First-principles data

Compound & Symmetry & System & Theory & Remark & Magnetic moment [μB per atom] & experimental value \\
\hline
NaLi₂Ce₃S₆ & C2/m, #12 & - & PBEsol & - & 0.25 & - \\
Zr₄CoPd & P4/mmm, #123 & - & HSE06 & - & 0.27 & - \\
NiZnSn₂O₆ & R3, #146 & - & r2SCAN & - & 0.20 & - \\
Pd7Fe & Fm-3m & - & HSE06 & - & 0.74 & - \\
VSTe & P6̄m2, #187 & - & HSE06+D3(BJ) & - & 0.40 & - \\
MnFe₂Al & Fm3̄m, #225 & - & PBEsol+SOC & not the ground state & 1.26 & saturation moment per atom 0.395 μB (magnetization) \\
HfZrTiMnAl3 & P3m1 & - & SCAN & doubtful & 0.30 & - \\
Ir₁₀CoNi & I4/mmm, #139 & - & TASK & - & 0.31 & - \\
TiFe₂Co₂Au & Imm2, #44 & +2% biaxial strain parallel to (001) & PBEsol+SOC & doubtful & 1.09 & - \\
rhombohedral LaFeO3 & R-3c & at 7.5 GPa & r2SCAN & - & 0.91 & LaFeO3 (orthorhombic perovskite, Pnma) at ambient pressure: saturation moment per atom 0.0088 μB (single crystal, in a saturating field, weak ferromagnetic moment of canted antiferromagnet, bulk) \\
Fe₃Ag₃O₄ & R3̄m, #166 & - & HSE06 & not the ground state & 1.10 & - \\
CuC₄N₂H₄Cl₂ & C2/m, #12 & P = 3 GPa & r²SCANh & - & 0.08 & - \\
Co₃N & P6₃22, #182 & ε_[0001] = +0.75%, uniaxial & HSE06 & - & 1.51 & - \\
Fr₂CsCuF₆ & Fm3̄m, #225 & in the unit cell of Fr₂CsAgF₆ & HSE06 & - & 0.20 & - \\
SrCr₂C₂ & I4/mmm, #139 & under biaxial strain of +1% in the (001) plane, other dimensions fixed & r²SCAN+rVV10 & - & 0.80 & - \\
Eu₄AgAs & Cmmm, #65 & - & LDA & - & 4.81 & - \\
YCo₂Ag & P4/mmm, #123 & - & LDA & - & 0.39 & - \\
LiRuF₆ & R3̄, #148 & - & DD-PBE0 & - & 0.38 & - \\
Sr₃Fe₂PbO₉ & P3̄m1, #164 & - & HSE06 & - & 0.53 & - \\
B2 MnPd & - & -1.2% biaxial strain parallel to (001) & PBEsol & not the ground state & 2.20 & - \\
Ba₃RhO₆ & C2/m, #12 & - & HSE06 & not the ground state & 0.30 & - \\
L12 Fe₃Ga & - & -1% biaxial strain parallel to (001) & HSE03 & - & 2.11 & - \\
MgCr₂O₅ & Cmcm, #63 & in the unit cell of MgV₂O₅ & r²SCAN+rVV10 & - & 0.50 & - \\
FeTaO4 & I-4m2 & -1.2% biaxial strain in the (001) plane & HSE06 & - & 0.00 & - \\